compound; space group; system; lab value; theory; remark; result
ferrous chloride; C2/m; -3% biaxial strain in the (001) plane; unstrained FeCl2 (R-3m): saturation moment per atom 1.467 μB (single crystal, in a saturating field, 4.2 K, saturation magnetisation above the metamagnetic transition); rev-vdW-DF2; not the ground state; net magnetic moment μ 0.00 μB per atom
MoVS4; -; freestanding sheet; -; vdW-DF; -; calculated band gap E_g 0.00 eV
Co4InGaO7; P63/mmc; -; -; r2SCAN; -; net magnetic moment μ 0.00 μB per atom
Pb6C5Ge; P3m1; -; -; rev-vdW-DF2; -; "volumetric mass density 9.082 g/cc; average nearest-neighbor distance 2.347 Å; unit-cell edge length a 3.844 Å; lattice constant c 19.66 Å; average distance from the Pb site to its first coordination shell 2.334 Å"
AlGaO3; R3c; -1% biaxial strain in the (11-20) plane; -; PBEsol; -; "strain energy E_s 2.724 meV atom⁻¹; ⟨σ_∥⟩ (tension positive) -4.505 GPa"
Li2TaNbO6; R3; -1.2% biaxial strain in the (0001) plane; -; PBE; -; strain perpendicular to the (0001) plane 0.362 %
PbZnSSe; Pmm2; -; -; MACE-MPA-0 (machine-learned potential); -; cell volume per atom 26.8 Å³ per atom
Hf2ZrTiS8; P2/m; +1.5% uniaxial strain along [010]; -; GW (G₀W₀@PBE); -; calculated band gap E_g 1.18 eV